Simulation summary

Compound	Symmetry	Case	Theory	Result	experiment
DyO6PbSrTa	#14	temperature: 300	Boltzmann equation in r2SCAN	r2SCAN BTE lattice thermal conductivity at room temperature, averaged over x, y and z 1.40 W m⁻¹ K⁻¹; minimum over directions of the lattice thermal conductivity κ_l at room temperature from r2SCAN Boltzmann transport 1.34 W m⁻¹ K⁻¹; max/min LTC anisotropy at room temperature (DFT-r2SCAN + BTE) 1.10; average frequency-normalised phonon broadening at room temperature at the r2SCAN level 5.1 %; off-diagonal share of κ_lat at room temperature with the r2SCAN meta-GGA 43 %	-
HfSiO4	I41/amd	temperature: 300	Boltzmann equation in r2SCAN	r2SCAN BTE lattice thermal conductivity at room temperature, averaged over x, y and z 20.30 W m⁻¹ K⁻¹; minimum over directions of the lattice thermal conductivity κ_l at room temperature from r2SCAN Boltzmann transport 19.32 W m⁻¹ K⁻¹; max/min LTC anisotropy at room temperature (DFT-r2SCAN + BTE) 1.15; average phonon linewidth-to-frequency ratio at room temperature from the Boltzmann transport equation with r2SCAN 1.00 %; coherence fraction κ_C/(κ_P + κ_C) at room temperature from r2SCAN BTE calculations 1.60 %	thermal conductivity = 11 W/(m K) (polycrystal, 295 K)
CuLi2S2Se2V	#3	temperature: 300	Boltzmann equation in r2SCAN	r2SCAN BTE lattice thermal conductivity at room temperature, averaged over x, y and z 3.80 W m⁻¹ K⁻¹; lowest directional κ_L at room temperature (r2SCAN) 2.21 W m⁻¹ K⁻¹; lattice thermal conductivity anisotropy κ_max/κ_min at room temperature (r2SCAN) 3.1; average frequency-normalised phonon broadening at room temperature at the r2SCAN level 2.4 %; coherence fraction κ_C/(κ_P + κ_C) at room temperature from r2SCAN BTE calculations 1.93 %	-
RhIrS3	R-3	temperature: 300	Boltzmann equation in r2SCAN+rVV10	r2SCAN BTE lattice thermal conductivity at room temperature, averaged over x, y and z 24.45 W m⁻¹ K⁻¹; minimum over directions of the lattice thermal conductivity κ_l at room temperature from r2SCAN Boltzmann transport 24.34 W m⁻¹ K⁻¹; max/min LTC anisotropy at room temperature (DFT-r2SCAN + BTE) 1.01; average phonon linewidth-to-frequency ratio at room temperature from the Boltzmann transport equation with r2SCAN 0.34 %; coherence fraction κ_C/(κ_P + κ_C) at room temperature from r2SCAN BTE calculations 0.34 %	-